Calculated properties

When ordered GaSe0.5S0.5 [P-6m2, hexagonal] (-2.4% uniaxial strain along [1-100]) is calculated with MACE-MPA-0+D3(BJ) (machine-learned potential), the V/N is 23.3 A^3/atom. When CuGaO2 [R3m, rhombohedral] is calculated with WC, the V/N is 12.0 A^3/atom. When CuGaO2 (R-3m) is measured, the volume is 11.32 Å³/atom (diffraction). We ran Stillinger-Weber (force field) on CdZnSSe [P3m1, trigonal] (-3.6% uniaxial strain along [0001], other dimensions held) and found that its strain energy per atom is 12.27 meV/atom and its uniaxial normal stress (compression negative) is -4.714 GPa. We ran Stillinger-Weber (force field) on ordered CdSe0.4Te0.6 [R3m, rhombohedral] and found that its V/N is 31.4 A^3/atom. When Hf2Rh [I4/mcm, tetragonal] is calculated with DFT (r2SCAN), the average DOS within approximately ±0.2 eV of the Fermi level is 1.103 states/eV per atom. We ran DFT-PBEsol on Ti3Mo [Fm-3m] and found that its average DOS within approximately ±0.2 eV of the Fermi level is 2.087 states/eV per atom, its mean Fermi speed is 2.988 10⁵ m/s and its largest on-site spin moment is 0.001 Bohr magnetons. We ran DFT-PBEsol on LuNi5 [P6/mmm, hexagonal] and found that its a is 4.760 Å, its unit-cell parameter c is 3.898 Å, its theoretical density is 10.17 g/cm³ and its ⟨d_NN⟩ is 2.443 Å. Experimentally, LuNi5 (P6/mmm) has a = 4.832 Å. When an ultrathin sheet of MoSSe (+4.8% biaxial strain in its plane) is calculated with DFT (LDA) (remark: without LO-TO splitting), the highest Γ-point phonon frequency is 422 cm^-1.